Calculated properties

formula	theory	lattice constant a [Å]	lattice constant c [Å]	density [g/cm³]	mean distance to the nearest neighbour [Å]	experiment
Mg2Ni3Si Laves phase	r2SCAN meta-GGA	4.947	10.96	5.422	2.442	a = 5.004, c = 11.089 Å